Calculated properties

Crystal, Space group, Method, Cell volume per atom [A^3/atom], lab value
Heusler GeLiPd2, -, r2SCAN meta-GGA, 13.7, -
CuRb2Se4Ta, Fddd, r2SCAN meta-GGA, 31.6, volume 31.01 Å³/atom (diffraction)
Ba6Ga2O, P21/c, r2SCAN meta-GGA, 38.6, -
Mn2Ni, I4/mmm, r2SCAN+rVV10, 12.9, -
Ba3Bi2O9Ru, P-1, r2SCAN meta-GGA, 15.7, -
FeSi2Ta, Immm, r2SCAN meta-GGA, 12.9, -
MnSe36W17, Amm2, HSE06+D3, 19.2, -
ordered Ba0.25Sr0.75ZrO3, I4mm, r2SCAN+rVV10, 14.2, -